| formula | symmetry | system | method | remark | result | measured |
|---|---|---|---|---|---|---|
| Pt7In | Fm-3m | - | LDA | - | volume 15 Å³ per atom | - |
| AlZnBO4 | I-4, tetragonal | (001) in-plane biaxial strain of -1.6% | HSE06 | - | calculated band gap 6.1 eV | - |
| SnGeSeTe | R3m | at 1.5 GPa | LDA | - | volume 25 Å³ per atom | - |
| Mg2InRu3Ir3Sn3 | Imm2 | - | SevenNet-l3i5 (machine-learned potential) | - | transverse speed of sound in a polycrystal 1.492 km/s; elastic Debye temperature 198.1 K | - |
| AlWNbTi | P4mm, tetragonal | - | BEEF-vdW | without LO-TO splitting | top optical phonon 306 cm⁻¹ | - |
| CaLi4P2 | R-3m, rhombohedral | - | PBEsol | - | lowest optical phonon at the zone centre (negative if imaginary) 145.3 cm⁻¹; mean electronic relative permittivity 7.960; mean lattice thermal conductivity at 300 K 3.534 W/(m K); lattice thermal conductivity across the c axis at 300 K 3.758 W/(m K); lattice thermal conductivity along the c axis at 300 K 3.086 W/(m K); mean lattice thermal conductivity at 300 K with a single isotope of each element 3.569 W/(m K) | - |
| Ga2MoVHf2 | P-4m2, tetragonal | - | HSE06 | - | volume 17 Å³ per atom | - |
| Ir2InPb | P4/mmm | - | MACE-MPA-0 (machine-learned potential) | - | shear modulus (Hill average) 13.60 GPa; Young's modulus (Hill average) 39.59 GPa; elastic constant C11 205.1 GPa; elastic constant C12 99.50 GPa; elastic constant C13 137.3 GPa; elastic constant C33 185.5 GPa | - |
| cubic manganese hexafluorozirconate | Fm-3m, cubic | (001) in-plane biaxial strain of +1% | r²SCAN | - | largest spin moment on one atom 4.436 μB; energy relative to the unstrained cell 2.020 meV/atom; mean in-plane stress, positive in tension 1.796 GPa | - |
| Ti2SnTe6 | P-31m, trigonal | - | rVV10 | without LO-TO splitting | top optical phonon 224 cm⁻¹ | - |
| fluorite-type strontium chloride | - | - | r²SCAN | - | mean lattice thermal conductivity at 300 K 2.908 W/(m K); mean lattice thermal conductivity at 300 K with a single isotope of each element 2.931 W/(m K) | thermal conductivity 2.3 W/(m K) (300 K) |
| Sn2Ir2Ba | I4/mmm, tetragonal | - | PBEsol | - | volume 23 Å³ per atom | - |